Simulation summary

| compound | symmetry | functional | result | experimental value |
|---|---|---|---|---|
| TlF-II | - | HSEsol | calculated least direct gap 4.01 eV; density 8.62 g/cm³ | density = 8.2 g/cm³ |
| BaAg2SnS4 | I222, #23 | hybrid DFT (HSE06) | calculated least direct gap 1.86 eV | - |
| β-SrCN2 | R-3m, #166 | DFT (r2SCAN) | calculated least direct gap 4.50 eV | - |
| Tl2HfO3 | Cmcm, #63 | hybrid DFT (HSE06) | calculated least direct gap 3.35 eV | - |
| CsBaSb | P4/nmm, #129 | hybrid DFT (HSE06) | calculated least direct gap 1.68 eV | - |
| petedunnite (CaZnSi2O6) | C2/c | hybrid DFT (HSE06) | calculated least direct gap 6.36 eV | - |
| Ba2ThHfO6 | I4/m, #87 | hybrid DFT (HSE06) | calculated least direct gap 5.98 eV | - |
| LiOsO2F2 | P2_12_12, #18 | DFT (r2SCAN) | calculated least direct gap 0.33 eV | - |
| LiHB2O4 | P2_1, #4 | hybrid DFT (HSE06) | calculated least direct gap 9.03 eV | - |
| NaLi3(SO4)2 | P-1, #2 | hybrid DFT (HSE06) | calculated least direct gap 7.26 eV; density 2.29 g/cm³; energy above competing phases 38 meV/atom | - |
| BiInBr4 | I4_1/a, #88 | hybrid DFT (HSE06) | calculated least direct gap 2.54 eV | - |
| K2NaInAs2 | Ibam, #72 | hybrid DFT (HSE06) | calculated least direct gap 1.32 eV; density 3.43 g/cm³ | K2NaInAs2 (orthorhombic): density = 3.461 g/cm³ (calculated from X-ray cell) |
| AgCuSiS3 | Cc, #9 | r2SCANh | calculated least direct gap 2.67 eV; density 4.23 g/cm³; energy above competing phases 10 meV/atom | - |
| α-NaMnO2 | - | r2SCAN+U+rVV10 | calculated least direct gap 2.19 eV | - |
| BaPt | Fm-3m, #225 | HSEsol | calculated least direct gap 0.23 eV; density 8.78 g/cm³; energy above competing phases 204 meV/atom | - |
| RbCdBr3 | Pnma, #62 | r2SCAN+rVV10 | calculated least direct gap 3.54 eV | - |
| NaBaAs | P6_3/mmc, #194 | DFT (PBE) | calculated least direct gap 0.78 eV | - |
| NaZnPO4 | Cmcm, #63 | DFT (r2SCAN) | calculated least direct gap 4.17 eV | - |
| CaHI | P4/nmm, #129 | hybrid DFT (HSE06) | calculated least direct gap 4.41 eV | - |
| bridgmanite (MgSiO3) | Pnma | r2SCAN0 | calculated least direct gap 9.83 eV; density 4.19 g/cm³; energy above competing phases 194 meV/atom | density = 4.108 g/cm³ (orthorhombic perovskite, single crystal, 298 K); MgSiO3 (enstatite, Pbca): band gap = 8.8 eV (300 K, normal-incidence specular reflectance) |
| CaCrO3 | Pnma | hybrid DFT (HSE06) | calculated least direct gap 2.34 eV | - |
| RbBiHf2O6 | Cm, #8 | HSEsol | calculated least direct gap 5.06 eV; density 8.82 g/cm³; energy above competing phases 14 meV/atom | - |
| KVN2 | I-42d, #122 | DFT (PBE) | calculated least direct gap 0.97 eV | - |
| NaBeSb | P-6m2 | HSEsol | calculated least direct gap 1.91 eV; density 3.66 g/cm³ | NaBeSb (Ni2In type, P63/mmc): density = 3.71 g/cm³ (directly measured density) |
| SbSiTe3 | R-3, #148 | hybrid DFT (HSE06) | calculated least direct gap 0.93 eV | band gap = 0.6 eV (powder, optical absorption edge) |
| Ba2ZnUO6 | Fm-3m, #225 | hybrid DFT (HSE06) | calculated least direct gap 3.62 eV | - |
| YCuSe2 | Pnma, #62 | hybrid DFT (HSE06) | calculated least direct gap 2.26 eV | - |
| KCdAlSb2 | Cmme, #67 | hybrid DFT (HSE06) | calculated least direct gap 0.58 eV | - |
| Cu2Ti3O7 | C2/m, #12 | hybrid DFT (HSE06) | calculated least direct gap 2.82 eV; density 3.72 g/cm³; energy above competing phases 66 meV/atom | - |
| NaLi2PO4 | Cmc2_1, #36 | hybrid DFT (HSE06) | calculated least direct gap 7.13 eV | - |
| KBC2N4 | I-42d, #122 | hybrid DFT (HSE06) | calculated least direct gap 5.90 eV | - |
| TlCuS | Pnma, #62 | hybrid DFT (HSE06) | calculated least direct gap 1.52 eV | - |